Computed values

With r2SCAN+rVV10, we obtain for ordered HgTe<sub>0.5</sub>Se<sub>0.25</sub>S<sub>0.25</sub> (space group I-42m) a Wulff shape elongation of 1, a Wulff shape flatness of 1.19, a percentage of total facet area from the dominant form in the equilibrium morphology of 56 %, a surface energy weighted by Wulff facet area fractions of 0.263 J m⁻², a formation energy E<sub>f</sub> of 5 nm NPs of -0.101 eV/atom and a Wulff shape sphericity Ψ of 0.92.
Calculations on sulvanite-type copper niobium sulfide with HSE06+D3 yield a computed direct band gap of 3.15 eV, a computed SOC-corrected band gap of 2.61 eV, a theoretical density of 4.32 g/cm³ and an energy above the convex hull of competing phases of 9 meV/atom.
Calculations on Zn<sub>24</sub>Hg<sub>7</sub>GeS<sub>32</sub> (space group Cm) with r2SCANh yield an atomic volume of 21.0 Å³/atom.
With r2SCAN, we obtain for orthorhombic perovskite sodium tantalate (space group Pnma) a computed E<sub>g</sub> of 3.23 eV. In experiments on NaTaO3 (Pnma), the band gap is 4.0 eV (perovskite, powder, diffuse reflectance).
Calculations on the (1 1 0) face of AgCu<sub>2</sub>Y<sub>6</sub> (space group Immm) with r2SCAN+rVV10 yield an E<sub>surf</sub> of 1.19 J m⁻².
With r2SCAN+U+rVV10, we obtain for Fe<sub>7</sub>Ca<sub>2</sub>O<sub>11</sub> (space group C2/m) a net magnetization of 0.00 Bohr magnetons per atom.
With r2SCAN, we obtain for calcium metavanadate (space group Pbcn) an enthalpy of formation of -2.81 eV/atom. Experiment gives CaV2O6 (C2/m) a formation enthalpy of -2330 kJ/mol (298 K).
Calculations on wurtzite cadmium telluride (space group P6<sub>3</sub>mc) with r2SCAN+rVV10, harmonic yield a lowest zone-centre optical mode frequency calculated with r2SCAN (negative if imaginary) of 26 cm-1, a r2SCAN wavenumber of the highest optical mode at Γ excluding the non-analytical term of 147 cm-1, a r2SCAN frequency of the softest cell-doubling mode (imaginary shown as negative) of 23 cm-1, a r2SCAN most negative phonon frequency (0 if no imaginary modes) of 0 cm-1, a highest phonon frequency calculated with r2SCAN of 167 cm-1 and an average phonon frequency ⟨ω⟩ calculated with r2SCAN of 101 cm-1. When CdTe (F-43m) is measured, the highest zone-centre phonon is 141 cm⁻¹ (Raman scattering).
With r2SCAN+rVV10, we obtain for the (01-12) surface of Bi2AsSe (space group R-3m) an E<sub>surf</sub> of 0.29 J m⁻².
Calculations on Zr<sub>4</sub>Sc<sub>5</sub>N<sub>10</sub> (space group P-1) with r2SCAN yield a bulk modulus B<sub>0</sub> of 209 GPa.
With r2SCAN, we obtain for the (1 1 2) face of In<sub>2</sub>Ti<sub>5</sub> (space group C2/m) an E<sub>surf</sub> of 1.55 J m⁻².
With r2SCAN+rVV10, we obtain for Nb<sub>2</sub>MnTe<sub>6</sub> (space group C2/m) a maximum local magnetic moment of 3.50 μB, a μ_0M_s of 0.00 T, a Fermi-level spin polarization magnitude of 0.00 % and a FM stabilisation energy against the most favourable competing order of -5 meV per magnetic atom.
Calculations on La2B4O9 (space group P-1) with an estimate of Ce³⁺'s light (r2SCAN+U ΔSCF and a learned potential's force constants, scaled to measurement) yield an estimated Ce³⁺ 5d→4f emission energy of 3.47 eV.
With r2SCAN, we obtain for LiCu2Zn2 (space group Cmcm) a G of 36 GPa and a Young's modulus E of 97 GPa.
Calculations on Ni<sub>2</sub>LaCa (space group Amm2) with r2SCAN yield a bulk modulus B<sub>0</sub> of 45 GPa.
With r2SCAN, we obtain for Pt2Mo-type Ni<sub>2</sub>Mo (space group Immm) an atomic volume of 12.0 Å³/atom.
With the study of doping limits (r2SCAN, against HSE06's band edges), we obtain for SnZn<sub>3</sub>Cs<sub>2</sub>P<sub>4</sub> (space group Ibam) a p-type Fermi level limit above E<sub>v</sub> of 0.21 eV and an n-type Fermi-level pinning position below the conduction band edge of 0.15 eV.
Calculations on Mn<sub>3</sub>Ni<sub>2</sub>O<sub>8</sub> (space group C2/m) with r2SCAN+U yield a theoretical density of 5.26 g/cm³ and an energy above the convex hull of competing phases of 29 meV/atom.
With r2SCAN, we obtain for cubic barium zirconate (space group Pm-3m) a theoretical density of 6.17 g/cm³, an energy above the convex hull of competing phases of -52 meV/atom and a cohesive energy E<sub>c</sub> of 6.83 eV/atom. In experiments on it, the density is 6.26 g/cm³ (cubic, theoretical (X-ray) density).
With the study of a defect (r2SCAN, against HSE06's band edges), we obtain for Ag<sub>Cu</sub> in stannite copper zinc germanium sulfide (space group I-42m) a defect formation enthalpy at mid-gap E<sub>F</sub> under the growth conditions most favourable to the defect of 0.35 eV.
Calculations on Ag<sub>32</sub>ZrSc<sub>31</sub> (space group Im-3m) with r2SCAN yield an atomic volume of 19.9 Å³/atom.
With r2SCAN, we obtain for V<sub>Hf</sub><sup>0</sup> in Hf<sub>3</sub>Sr<sub>2</sub>O<sub>8</sub> (space group C2/m) (Hf-rich chemical potentials) a formation energy of 15.23 eV.
Calculations on the (1 1 1) face of K<sub>2</sub>Cs (space group Fd-3m) with RPBE yield a work function Φ of 1.99 eV.
Calculations on the (01-12) face of AgSmO<sub>2</sub> (space group R-3m) with r2SCAN (remark: 4f levels left out) yield an ionization potential of 5.19 eV.